Relaxed structures from a DFT study of Nb on Dy's site in Dy2O3 (Ia-3)

They can include metastable forms and reference structures, such as a clean host or a free molecule. Learned potentials proposed many of the starting structures, and made any amorphous part.

A periodic cell (Dy31NbO48, charge +2), relaxed in r2SCAN with forces of up to 0.15 eV/Å left:
80
Lattice="0 0 -10.5989 0 10.5989 0 10.5989 0 0" pbc="T T T"
Dy 7.946 2.284 -10.584
Dy 2.663 3.003 -10.551
O 9.244 9.328 -9.767
O 3.831 1.381 -9.56
O 6.819 3.914 -9.566
O 1.491 6.723 -9.561
O 9.771 1.349 -9.333
O 1.04 3.832 -9.22
O 6.349 6.809 -9.244
O 4.186 9.105 -9.237
O 1.268 9.768 -9.247
O 6.723 1.04 -9.109
O 3.924 4.252 -9.101
O 9.232 6.41 -9.108
Dy 5.322 2.66 -8.287
Dy 0.015 7.948 -8.319
Dy 3.001 0.048 -7.938
Dy 2.312 5.322 -7.941
Dy 7.614 5.315 -7.949
Dy 8.313 10.581 -7.95
Dy 0.048 2.665 -7.598
Dy 5.282 7.947 -7.618
O 1.38 1.042 -6.768
O 9.24 4.249 -6.812
O 3.918 6.356 -6.788
O 6.683 9.563 -6.824
O 4.251 1.501 -6.676
O 6.355 3.814 -6.682
O 1.034 6.821 -6.687
O 9.558 9.106 -6.726
O 9.104 1.365 -6.415
O 6.783 6.679 -6.358
O 3.788 9.241 -6.353
O 1.499 3.924 -6.349
Dy 5.298 0 -5.302
Dy 10.597 -0.001 -5.302
Dy 2.66 2.313 -5.278
Dy 7.945 2.983 -5.318
Dy 5.298 5.299 -5.303
Dy 10.597 5.301 -5.302
Dy 2.651 7.615 -5.286
Dy 7.937 8.284 -5.325
O 6.809 1.357 -4.251
O 9.096 6.673 -4.255
O 3.813 3.919 -4.245
O 1.493 9.234 -4.192
O 1.039 1.492 -3.876
O 9.562 3.777 -3.917
O 4.242 6.784 -3.922
O 6.346 9.097 -3.928
O 3.913 1.035 -3.78
O 6.679 4.243 -3.817
O 1.356 6.35 -3.792
O 9.216 9.557 -3.834
Dy 5.314 2.651 -2.987
Dy 10.55 7.936 -3.003
Dy 2.28 0.014 -2.653
Dy 2.982 5.283 -2.655
Dy 8.283 5.277 -2.662
Dy 7.597 10.55 -2.666
Dy 10.58 2.653 -2.287
Dy 5.275 7.938 -2.317
O 1.363 4.187 -1.496
O 6.672 6.347 -1.503
O 3.875 9.56 -1.495
O 9.326 0.829 -1.354
O 6.41 1.494 -1.367
O 4.247 3.789 -1.361
O 9.555 6.767 -1.383
O 0.836 9.244 -1.276
O 9.105 3.875 -1.042
O 3.776 6.684 -1.038
O 6.766 9.218 -1.045
O 1.349 1.271 -0.829
Dy 5.298 5.3 -0.003
Dy 10.597 5.299 -0.002
Dy 7.936 7.598 -0.05
Dy 2.648 8.316 -0.022
Nb 0 10.598 -0.004
Dy 5.298 10.598 -0.003

A periodic cell (Dy31NbO48, atomic moments summing to 1.6 μB), relaxed in r2SCAN with forces of up to 0.14 eV/Å left:
80
Lattice="0 0 -10.5989 0 10.5989 0 10.5989 0 0" pbc="T T T"
Dy 7.954 2.299 -10.591
Dy 2.63 2.975 -10.584
O 3.816 1.375 -9.56
O 6.798 3.931 -9.552
O 1.497 6.68 -9.56
O 9.147 9.275 -9.606
O 9.567 1.453 -9.262
O 1.039 3.817 -9.226
O 6.348 6.809 -9.236
O 4.234 9.107 -9.23
O 1.343 9.605 -9.183
O 6.677 1.043 -9.104
O 3.921 4.252 -9.104
O 9.23 6.371 -9.108
Dy 5.303 2.654 -8.292
Dy 0.011 7.974 -8.327
Dy 2.976 0.016 -7.967
Dy 7.611 5.311 -7.955
Dy 8.313 10.596 -7.965
Dy 2.304 5.304 -7.948
Dy 0.005 2.63 -7.632
Dy 5.292 7.954 -7.613
O 1.372 1.04 -6.788
O 9.231 4.251 -6.809
O 3.924 6.348 -6.796
O 6.673 9.556 -6.805
O 4.248 1.497 -6.677
O 6.348 3.807 -6.675
O 1.04 6.807 -6.682
O 9.561 9.103 -6.69
O 9.105 1.372 -6.36
O 1.491 3.92 -6.352
O 3.789 9.232 -6.353
O 6.791 6.674 -6.348
Dy 10.597 0 -5.302
Dy 2.647 2.305 -5.294
Dy 7.954 2.989 -5.306
Dy 5.297 5.298 -5.303
Dy 10.597 5.3 -5.303
Dy 2.643 7.609 -5.296
Dy 7.951 8.293 -5.311
Dy 5.297 10.598 -5.301
O 6.806 1.366 -4.253
O 3.804 3.924 -4.254
O 9.104 6.678 -4.251
O 1.49 9.227 -4.247
O 1.037 1.495 -3.912
O 9.557 3.793 -3.922
O 4.249 6.79 -3.929
O 6.349 9.1 -3.927
O 3.923 1.043 -3.797
O 6.672 4.252 -3.809
O 1.366 6.346 -3.796
O 9.224 9.557 -3.815
Dy 5.305 2.644 -2.991
Dy 10.594 7.967 -2.972
Dy 8.292 5.293 -2.654
Dy 2.985 5.289 -2.648
Dy 2.282 10.598 -2.638
Dy 7.621 10.586 -2.637
Dy 10.583 2.624 -2.277
Dy 5.292 7.946 -2.312
O 1.368 4.225 -1.496
O 6.675 6.348 -1.5
O 3.921 9.557 -1.5
O 9.252 0.996 -1.423
O 6.36 1.491 -1.373
O 4.247 3.788 -1.368
O 9.555 6.783 -1.378
O 1.033 9.141 -1.344
O 3.8 6.667 -1.051
O 1.448 1.321 -0.994
O 9.1 3.919 -1.042
O 6.782 9.223 -1.045
Nb 0 0 -0.002
Dy 5.299 -0.001 -0.002
Dy -0.001 5.3 -0.003
Dy 5.299 5.298 -0.003
Dy 7.966 7.624 -0.017
Dy 2.642 8.299 -0.016

A periodic cell (Dy31NbO48, charge -2, atomic moments summing to 2.9 μB), relaxed in r2SCAN:
80
Lattice="0 0 -10.5989 0 10.5989 0 10.5989 0 0" pbc="T T T"
Dy 7.957 2.281 -10.596
Nb 0.099 0.077 -10.478
O 3.829 1.38 -9.582
O 6.785 3.926 -9.552
O 1.487 6.654 -9.58
O 9.133 9.232 -9.55
O 9.482 1.537 -9.207
O 1.037 3.832 -9.23
O 6.345 6.798 -9.232
O 4.266 9.114 -9.244
O 6.655 1.03 -9.113
O 3.923 4.254 -9.104
O 9.215 6.331 -9.109
O 1.409 9.442 -9.046
Dy 5.301 2.643 -8.296
Dy 10.586 7.961 -8.295
Dy 2.938 0.026 -7.994
Dy 2.304 5.305 -7.963
Dy 8.31 10.594 -7.985
Dy 7.614 5.272 -7.94
Dy 0.019 2.607 -7.649
Dy 5.289 7.958 -7.622
O 1.363 1.042 -6.75
O 9.245 4.246 -6.796
O 3.932 6.341 -6.798
O 6.659 9.546 -6.814
O 4.237 1.497 -6.692
O 6.348 3.786 -6.663
O 1.06 6.805 -6.682
O 9.536 9.11 -6.659
O 9.095 1.378 -6.414
O 1.514 3.934 -6.359
O 6.794 6.663 -6.354
O 3.777 9.227 -6.375
Dy 2.647 2.303 -5.303
Dy 0.006 5.31 -5.31
Dy 5.315 5.285 -5.304
Dy 2.638 7.627 -5.304
Dy 7.947 8.287 -5.305
Dy 5.277 10.595 -5.316
Dy 10.517 0.076 -5.22
Dy 8.028 2.936 -5.226
O 6.694 1.383 -4.31
O 3.807 3.935 -4.257
O 9.103 6.676 -4.269
O 1.473 9.231 -4.244
O 1.105 1.51 -3.926
O 9.606 3.904 -3.916
O 4.263 6.805 -3.935
O 6.344 9.117 -3.943
O 3.918 1.033 -3.81
O 6.682 4.252 -3.791
O 1.383 6.359 -3.806
O 9.21 9.471 -3.79
Dy 5.286 2.639 -3.006
Dy 0.006 7.964 -2.963
Dy 7.686 0.077 -2.698
Dy 8.306 5.307 -2.657
Dy 2.98 5.293 -2.643
Dy 2.293 10.597 -2.636
Dy 10.512 2.546 -2.334
Dy 5.318 7.968 -2.315
O 1.355 4.259 -1.507
O 6.673 6.352 -1.497
O 3.932 9.55 -1.506
O 6.349 1.503 -1.401
O 4.239 3.796 -1.371
O 9.55 6.785 -1.371
O 9.252 0.967 -1.346
O 1.043 9.122 -1.347
O 1.504 1.387 -1.121
O 9.078 3.911 -1.054
O 6.806 9.236 -1.055
O 3.806 6.673 -1.05
Dy 5.31 0 -0.027
Dy 2.59 2.953 -0.008
Dy 5.295 5.295 -0.007
Dy 10.59 5.277 -0.017
Dy 7.97 7.639 -0.004
Dy 2.622 8.307 -0.003

A periodic cell (Dy31NbO48, charge -1, atomic moments summing to 2.3 μB), relaxed in r2SCAN:
80
Lattice="0 0 -10.5989 0 10.5989 0 10.5989 0 0" pbc="T T T"
O 3.814 1.377 -9.556
O 6.794 3.925 -9.559
O 1.496 6.667 -9.563
O 9.085 9.216 -9.519
O 9.521 1.51 -9.22
O 1.044 3.815 -9.225
O 6.346 6.801 -9.232
O 4.259 9.11 -9.226
O 6.667 1.037 -9.104
O 3.926 4.254 -9.1
O 9.223 6.337 -9.112
O 1.38 9.521 -9.091
Dy 5.303 2.646 -8.298
Dy 10.595 7.973 -8.317
Dy 2.967 0.003 -7.975
Dy 8.313 0.003 -7.974
Dy 2.301 5.303 -7.954
Dy 7.609 5.299 -7.961
Dy 0.002 2.625 -7.633
Dy 5.298 7.958 -7.612
O 1.376 1.045 -6.786
O 9.229 4.252 -6.804
O 3.927 6.346 -6.798
O 6.672 9.556 -6.799
O 4.253 1.501 -6.674
O 6.345 3.803 -6.673
O 1.042 6.795 -6.676
O 9.559 9.101 -6.67
O 9.11 1.376 -6.339
O 1.499 3.927 -6.347
O 6.794 6.67 -6.349
O 3.796 9.229 -6.349
Dy 5.298 0 -5.302
Dy 10.597 0 -5.302
Dy 2.646 2.302 -5.297
Dy 7.957 2.989 -5.302
Dy 5.298 5.299 -5.302
Dy 10.597 5.299 -5.302
Dy 2.639 7.61 -5.301
Dy 7.95 8.296 -5.307
O 6.8 1.369 -4.255
O 3.803 3.928 -4.255
O 9.097 6.672 -4.257
O 1.486 9.224 -4.265
O 1.037 1.497 -3.934
O 9.554 3.804 -3.928
O 4.251 6.795 -3.931
O 6.343 9.097 -3.93
O 3.925 1.043 -3.805
O 6.669 4.253 -3.805
O 1.368 6.347 -3.8
O 9.22 9.554 -3.82
Dy 5.299 2.64 -2.991
Dy 10.593 7.974 -2.97
Dy 2.987 5.3 -2.643
Dy 8.295 5.295 -2.649
Dy 2.283 10.595 -2.628
Dy 7.63 10.594 -2.628
Dy 0.001 2.626 -2.287
Dy 5.293 7.952 -2.305
O 9.214 1.081 -1.516
O 1.374 4.261 -1.492
O 6.67 6.344 -1.504
O 3.931 9.561 -1.499
O 6.337 1.488 -1.377
O 4.251 3.797 -1.372
O 9.553 6.782 -1.379
O 1.079 9.085 -1.385
O 1.508 1.38 -1.081
O 9.101 3.932 -1.04
O 3.803 6.673 -1.045
O 6.781 9.221 -1.047
Dy 5.298 -0.001 -0.002
Dy 7.972 2.284 -0.005
Dy 2.624 2.967 0
Dy -0.001 5.299 -0.003
Dy 5.298 5.299 -0.003
Dy 7.973 7.631 -0.006
Dy 2.625 8.314 0
Nb 10.593 10.594 -0.007

A periodic cell (Dy31NbO48, charge +1, atomic moments summing to 0.8 μB), relaxed in r2SCAN:
80
Lattice="0 0 -10.5989 0 10.5989 0 10.5989 0 0" pbc="T T T"
Dy 7.953 2.29 -10.586
Dy 2.637 2.984 -10.572
O 9.211 9.31 -9.664
O 3.816 1.378 -9.564
O 6.806 3.925 -9.558
O 1.49 6.704 -9.56
O 9.662 1.384 -9.309
O 1.034 3.825 -9.229
O 6.347 6.816 -9.241
O 4.201 9.108 -9.234
O 1.284 9.671 -9.224
O 6.693 1.044 -9.106
O 3.916 4.251 -9.108
O 9.227 6.395 -9.108
Dy 5.306 2.659 -8.291
Dy 0.009 7.959 -8.315
Dy 2.976 0.034 -7.96
Dy 7.608 5.316 -7.953
Dy 8.307 10.587 -7.959
Dy 2.305 5.314 -7.947
Dy 0.026 2.644 -7.622
Dy 5.282 7.955 -7.615
O 1.37 1.04 -6.781
O 9.233 4.251 -6.815
O 3.917 6.354 -6.793
O 6.672 9.559 -6.813
O 4.242 1.497 -6.683
O 6.345 3.813 -6.68
O 1.039 6.814 -6.68
O 9.553 9.106 -6.7
O 9.102 1.37 -6.393
O 1.492 3.925 -6.353
O 6.785 6.68 -6.353
O 3.781 9.242 -6.354
Dy 5.295 0.004 -5.302
Dy 10.594 0.003 -5.302
Dy 2.651 2.313 -5.292
Dy 7.946 2.99 -5.315
Dy 5.294 5.303 -5.303
Dy 10.595 5.303 -5.303
Dy 2.645 7.616 -5.289
Dy 7.939 8.293 -5.314
O 3.804 3.925 -4.252
O 9.1 6.683 -4.25
O 6.809 1.364 -4.25
O 1.49 9.234 -4.211
O 1.038 1.499 -3.904
O 9.552 3.791 -3.925
O 4.245 6.793 -3.925
O 6.347 9.109 -3.923
O 3.918 1.047 -3.791
O 6.673 4.253 -3.812
O 1.357 6.354 -3.79
O 9.221 9.564 -3.823
Dy 5.309 2.652 -2.99
Dy 10.565 7.961 -2.983
Dy 2.982 5.29 -2.652
Dy 8.285 5.292 -2.658
Dy 2.284 0.017 -2.646
Dy 7.615 10.571 -2.644
Dy 10.58 2.645 -2.289
Dy 5.284 7.947 -2.313
O 1.363 4.21 -1.498
O 6.674 6.355 -1.497
O 3.897 9.561 -1.499
O 9.306 0.935 -1.381
O 6.388 1.497 -1.37
O 4.243 3.789 -1.364
O 9.556 6.782 -1.376
O 0.932 9.22 -1.295
O 9.1 3.903 -1.044
O 3.784 6.68 -1.046
O 6.774 9.228 -1.041
O 1.378 1.294 -0.938
Dy 5.295 0.003 -0.003
Nb 10.598 0.004 -0.002
Dy 5.296 5.303 -0.003
Dy 10.595 5.303 -0.003
Dy 7.953 7.623 -0.032
Dy 2.639 8.314 -0.02

A periodic cell (Dy31NbO48, charge +2), relaxed in r2SCAN:
80
Lattice="0 0 -10.5989 0 10.5989 0 10.5989 0 0" pbc="T T T"
Dy 7.959 7.622 -10.596
Dy 2.668 8.308 -10.591
O 9.167 9.24 -9.55
O 6.782 3.933 -9.545
O 1.495 6.722 -9.536
O 3.632 1.245 -9.366
O 9.545 1.504 -9.229
O 1.032 3.829 -9.236
O 6.313 6.83 -9.232
O 6.649 1.056 -9.105
O 3.919 4.211 -9.104
O 9.222 6.368 -9.084
O 4.182 9.249 -9.124
O 1.533 9.704 -8.955
Dy 5.311 2.664 -8.277
Dy 0.001 7.942 -8.271
Nb 3.015 0.001 -7.952
Dy 8.295 0 -7.951
Dy 2.308 5.3 -7.952
Dy 7.61 5.299 -7.951
Dy 0.002 2.656 -7.632
Dy 5.31 7.935 -7.626
O 1.534 0.897 -6.95
O 4.182 1.35 -6.779
O 9.223 4.231 -6.818
O 3.919 6.388 -6.798
O 6.649 9.543 -6.798
O 6.313 3.769 -6.67
O 1.032 6.77 -6.668
O 9.544 9.095 -6.674
O 3.629 9.353 -6.538
O 9.167 1.359 -6.352
O 1.496 3.877 -6.367
O 6.781 6.667 -6.357
Dy 2.667 2.291 -5.311
Dy 7.96 2.977 -5.307
Dy 5.294 5.303 -5.296
Dy 10.591 5.279 -5.299
Dy 2.607 7.593 -5.298
Dy 7.953 8.272 -5.301
Dy 0.005 10.551 -5.297
Dy 5.332 10.597 -5.287
O 6.785 1.351 -4.284
O 3.793 3.909 -4.272
O 9.113 6.668 -4.253
O 1.516 9.219 -4.239
O 1.061 1.495 -3.984
O 9.545 3.793 -3.934
O 4.241 6.808 -3.937
O 6.336 9.105 -3.933
O 3.937 1.033 -3.838
O 6.668 4.246 -3.815
O 1.378 6.342 -3.82
O 9.243 9.558 -3.814
Dy 5.296 2.656 -2.997
Dy 0.003 7.94 -2.975
Dy 2.323 0 -2.652
Dy 7.617 0 -2.652
Dy 2.992 5.299 -2.652
Dy 8.281 5.3 -2.652
Dy 0.003 2.659 -2.329
Dy 5.296 7.943 -2.307
O 9.243 1.042 -1.49
O 1.378 4.257 -1.483
O 6.668 6.353 -1.489
O 3.937 9.566 -1.467
O 6.336 1.495 -1.371
O 4.242 3.791 -1.368
O 9.545 6.806 -1.369
O 1.061 9.104 -1.32
O 1.516 1.381 -1.065
O 9.113 3.931 -1.051
O 3.793 6.69 -1.032
O 6.785 9.248 -1.02
Dy 0.006 0.047 -0.007
Dy 5.331 0.003 -0.017
Dy 7.953 2.328 -0.003
Dy 2.607 3.007 -0.007
Dy 5.294 5.296 -0.008
Dy 10.591 5.319 -0.006

A periodic cell (Dy31NbO48), relaxed in r2SCAN with forces of up to 0.15 eV/Å left:
80
Lattice="0 0 -10.5989 0 10.5989 0 10.5989 0 0" pbc="T T T"
Dy 0.052 0.098 -10.572
Dy 7.94 7.629 -10.588
Dy 2.678 8.317 -10.591
Dy 2.553 2.96 -10.522
O 3.868 1.355 -9.61
O 6.778 3.946 -9.556
O 1.486 6.742 -9.551
O 9.159 9.253 -9.559
O 9.512 1.529 -9.241
O 0.967 3.92 -9.228
O 6.295 6.839 -9.234
O 6.688 1.055 -9.116
O 3.898 4.23 -9.096
O 9.207 6.382 -9.084
O 4.128 9.31 -9.136
O 1.459 9.658 -8.986
Dy 5.324 2.663 -8.326
Dy 10.598 7.956 -8.277
Nb 2.76 0.36 -8.24
Dy 8.304 0.01 -7.958
Dy 2.281 5.314 -7.949
Dy 7.592 5.322 -7.948
Dy 0.06 2.609 -7.667
Dy 5.219 8.014 -7.58
O 4.055 1.358 -6.904
O 1.435 0.909 -6.839
O 9.214 4.251 -6.823
O 3.904 6.316 -6.8
O 6.687 9.564 -6.824
O 6.308 3.756 -6.673
O 1.019 6.779 -6.669
O 9.549 9.097 -6.673
O 9.151 1.363 -6.355
O 1.492 3.887 -6.359
O 6.764 6.677 -6.348
O 3.949 9.066 -6.085
Dy 2.649 2.281 -5.315
Dy 7.965 2.977 -5.32
Dy 5.283 5.295 -5.305
Dy 10.584 5.282 -5.313
Dy 2.647 7.572 -5.268
Dy 7.94 8.282 -5.31
Dy 0 10.555 -5.291
Dy 5.286 10.561 -5.344
O 6.809 1.377 -4.261
O 3.788 3.894 -4.272
O 9.101 6.674 -4.26
O 1.479 9.2 -4.22
O 1.048 1.497 -3.982
O 3.935 1.049 -3.86
O 9.539 3.803 -3.94
O 4.252 6.734 -3.893
O 6.357 9.116 -3.934
O 6.663 4.249 -3.816
O 1.345 6.306 -3.764
O 9.233 9.552 -3.81
Dy 5.295 2.643 -2.992
Dy 10.598 7.945 -2.969
Dy 7.621 0.011 -2.667
Dy 8.268 5.309 -2.663
Dy 2.332 10.59 -2.673
Dy 2.988 5.264 -2.627
Dy 0.001 2.665 -2.338
Dy 5.303 7.939 -2.333
O 9.248 1.067 -1.493
O 1.355 4.251 -1.467
O 6.655 6.344 -1.491
O 3.951 9.554 -1.497
O 6.352 1.49 -1.377
O 4.242 3.786 -1.359
O 9.515 6.823 -1.374
O 1.066 9.116 -1.317
O 1.514 1.387 -1.139
O 9.099 3.951 -1.063
O 6.811 9.226 -1.056
O 3.789 6.69 -1.026
Dy 7.949 2.335 -0.018
Dy 5.269 5.3 0.001
Dy 10.582 5.344 -0.018
Dy 5.354 10.578 -0.005

A periodic cell (Dy31NbO48, atomic moments summing to 1.6 μB), relaxed in r2SCAN:
80
Lattice="0 0 -10.5989 0 10.5989 0 10.5989 0 0" pbc="T T T"
Dy 0.016 0.02 -10.591
Dy 2.641 2.983 -10.592
Dy 5.294 5.298 -10.596
Dy 7.952 7.612 -10.595
Dy 2.661 8.316 -10.582
Dy 5.289 10.595 -10.576
O 6.79 3.93 -9.558
O 9.129 9.233 -9.556
O 3.727 1.321 -9.505
O 1.499 6.691 -9.55
O 9.547 1.504 -9.228
O 1.039 3.812 -9.233
O 6.336 6.806 -9.226
O 4.262 9.113 -9.224
O 6.672 1.048 -9.105
O 3.921 4.241 -9.1
O 9.23 6.36 -9.094
O 1.431 9.62 -9.057
Dy 5.284 2.628 -8.283
Dy 0.02 7.965 -8.287
Nb 3.001 -0.001 -7.953
Dy 8.297 0 -7.95
Dy 2.306 5.3 -7.952
Dy 7.605 5.3 -7.952
Dy 0.019 2.633 -7.615
Dy 5.281 7.97 -7.622
O 1.426 0.983 -6.841
O 9.229 4.242 -6.808
O 3.921 6.359 -6.802
O 6.67 9.55 -6.799
O 4.262 1.485 -6.681
O 6.337 3.794 -6.678
O 1.038 6.788 -6.671
O 9.548 9.095 -6.674
O 1.5 3.909 -6.355
O 3.721 9.282 -6.399
O 9.128 1.366 -6.346
O 6.79 6.669 -6.347
Dy 5.288 0.005 -5.328
Dy 2.66 2.281 -5.322
Dy 7.952 2.987 -5.308
Dy 5.294 5.301 -5.308
Dy 10.597 5.291 -5.304
Dy 2.64 7.616 -5.311
Dy 7.943 8.285 -5.3
Dy 0.017 10.579 -5.312
O 6.788 1.368 -4.27
O 3.798 3.921 -4.263
O 9.106 6.668 -4.255
O 1.496 9.217 -4.24
O 1.042 1.491 -3.947
O 9.549 3.801 -3.931
O 4.251 6.803 -3.935
O 6.337 9.103 -3.931
O 3.927 1.037 -3.813
O 6.669 4.254 -3.811
O 1.373 6.341 -3.812
O 9.23 9.554 -3.809
Dy 5.295 2.647 -3
Dy 0 7.947 -2.987
Dy 2.308 0 -2.652
Dy 7.6 0 -2.652
Dy 2.992 5.299 -2.652
Dy 8.285 5.299 -2.652
Dy -0.001 2.651 -2.317
Dy 5.295 7.952 -2.305
O 9.23 1.044 -1.494
O 1.372 4.257 -1.493
O 6.669 6.345 -1.494
O 3.927 9.563 -1.491
O 6.338 1.496 -1.374
O 4.251 3.796 -1.369
O 9.548 6.797 -1.372
O 1.042 9.108 -1.355
O 1.496 1.381 -1.063
O 9.106 3.93 -1.047
O 3.798 6.679 -1.041
O 6.79 9.231 -1.036
Dy 7.943 2.313 -0.004
Dy 10.596 5.308 0

A periodic cell (Dy31NbO48, charge -2, atomic moments summing to 1.5 μB), relaxed in r2SCAN with forces of up to 0.30 eV/Å left:
80
Lattice="0 0 -10.5989 0 10.5989 0 10.5989 0 0" pbc="T T T"
Dy 5.283 5.318 -10.592
Dy 10.589 5.331 -10.588
Dy 7.973 7.621 -10.569
Dy 2.667 8.342 -10.555
Dy 5.275 0.009 -10.542
O 3.947 1.527 -9.803
O 6.768 3.927 -9.561
O 1.497 6.708 -9.563
O 9.143 9.243 -9.556
O 9.536 1.525 -9.25
O 1.026 3.827 -9.246
O 6.338 6.813 -9.226
O 6.689 1.042 -9.088
O 3.905 4.285 -9.107
O 9.222 6.335 -9.093
O 4.206 9.147 -9.126
O 1.406 9.707 -9.15
Dy 5.224 2.584 -8.317
Dy 0.136 8.059 -8.211
Dy 2.276 5.298 -7.953
Dy 7.596 5.296 -7.951
Dy 8.307 0.002 -7.947
Dy 10.589 2.657 -7.632
Dy 5.289 7.969 -7.581
Nb 2.724 10.209 -7.6
O 1.381 1.113 -6.938
O 9.197 4.246 -6.79
O 3.897 6.331 -6.81
O 6.702 9.559 -6.803
O 4.205 1.384 -6.711
O 6.313 3.777 -6.676
O 0.937 6.654 -6.688
O 9.484 9.074 -6.681
O 9.132 1.356 -6.36
O 1.488 3.903 -6.344
O 6.786 6.66 -6.339
O 3.992 9.15 -6.167
Dy 2.662 2.27 -5.352
Dy 2.532 7.687 -5.437
Dy 0.166 10.47 -5.435
Dy 5.341 0.023 -5.319
Dy 7.944 2.971 -5.321
Dy 5.264 5.311 -5.309
Dy 10.587 5.263 -5.283
Dy 7.952 8.283 -5.29
O 3.787 3.916 -4.277
O 6.822 1.386 -4.234
O 9.09 6.652 -4.237
O 1.517 9.195 -4.117
O 1.071 1.467 -3.978
O 9.515 3.774 -3.924
O 4.267 6.798 -3.93
O 6.374 9.114 -3.915
O 3.953 1.05 -3.798
O 6.658 4.258 -3.809
O 1.349 6.346 -3.83
O 9.257 9.532 -3.823
Dy 5.298 2.654 -2.981
Dy 0.004 7.952 -2.972
Dy 2.99 5.344 -2.69
Dy 7.635 10.59 -2.654
Dy 2.33 0.009 -2.635
Dy 8.272 5.295 -2.647
Dy 0.008 2.644 -2.346
Dy 5.298 7.96 -2.32
O 9.233 1.066 -1.51
O 1.351 4.287 -1.542
O 6.669 6.349 -1.489
O 3.94 9.554 -1.471
O 6.362 1.49 -1.381
O 4.257 3.865 -1.409
O 9.537 6.799 -1.364
O 1.04 9.11 -1.333
O 1.484 1.407 -1.083
O 9.102 3.93 -1.049
O 3.796 6.703 -1.036
O 6.821 9.223 -1.046
Dy 0.01 0.039 -0.008
Dy 7.932 2.318 -0.007
Dy 2.654 3.023 -0.033

A periodic cell (Dy31NbO48, charge -1, atomic moments summing to 0.8 μB), relaxed in r2SCAN with forces of up to 0.19 eV/Å left:
80
Lattice="0 0 -10.5989 0 10.5989 0 10.5989 0 0" pbc="T T T"
Dy 7.939 7.631 -10.587
Dy 2.67 8.324 -10.576
Dy 5.347 10.568 -10.591
Dy 0.105 0.117 -10.522
Dy 2.535 2.931 -10.481
O 3.898 1.358 -9.661
O 6.778 3.946 -9.562
O 1.487 6.722 -9.561
O 9.134 9.257 -9.552
O 9.491 1.535 -9.233
O 0.941 3.942 -9.221
O 6.301 6.834 -9.232
O 4.167 9.269 -9.16
O 6.685 1.055 -9.109
O 3.892 4.245 -9.097
O 9.205 6.383 -9.096
O 1.415 9.584 -9.037
Dy 5.296 2.651 -8.318
Dy 0.005 7.971 -8.288
Nb 2.714 0.41 -8.244
Dy 8.299 0.012 -7.958
Dy 2.276 5.315 -7.951
Dy 7.594 5.316 -7.955
Dy 0.101 2.579 -7.683
Dy 5.216 8.018 -7.585
O 1.429 0.868 -6.791
O 4.14 1.422 -6.824
O 9.218 4.259 -6.823
O 3.903 6.315 -6.799
O 6.685 9.563 -6.824
O 6.322 3.774 -6.682
O 1.02 6.784 -6.669
O 9.544 9.094 -6.668
O 9.154 1.363 -6.352
O 1.492 3.891 -6.351
O 6.766 6.676 -6.348
O 3.943 9.073 -6.092
Dy 5.277 10.582 -5.357
Dy 2.666 2.282 -5.327
Dy 7.968 2.981 -5.331
Dy 5.285 5.292 -5.309
Dy 10.582 5.281 -5.319
Dy 2.649 7.575 -5.271
Dy 7.931 8.285 -5.307
Dy 10.59 10.555 -5.28
O 6.816 1.379 -4.262
O 3.792 3.898 -4.268
O 9.098 6.673 -4.264
O 1.477 9.197 -4.223
O 1.045 1.494 -3.981
O 9.537 3.804 -3.944
O 4.251 6.733 -3.895
O 6.357 9.113 -3.933
O 3.937 1.051 -3.844
O 6.665 4.252 -3.819
O 1.346 6.308 -3.765
O 9.229 9.543 -3.801
Dy 5.298 2.643 -2.988
Dy 0 7.949 -2.965
Dy 7.623 0.011 -2.659
Dy 8.268 5.311 -2.664
Dy 2.33 10.59 -2.672
Dy 2.986 5.258 -2.617
Dy 0 2.659 -2.338
Dy 5.301 7.941 -2.333
O 9.245 1.077 -1.496
O 1.35 4.251 -1.465
O 6.654 6.341 -1.495
O 3.951 9.549 -1.502
O 6.355 1.486 -1.382
O 4.252 3.789 -1.363
O 9.511 6.828 -1.379
O 1.068 9.122 -1.334
O 1.513 1.393 -1.163
O 9.091 3.954 -1.067
O 6.814 9.218 -1.067
O 3.789 6.685 -1.031
Dy 7.946 2.33 -0.02
Dy 5.266 5.296 0.001
Dy 10.579 5.348 -0.022
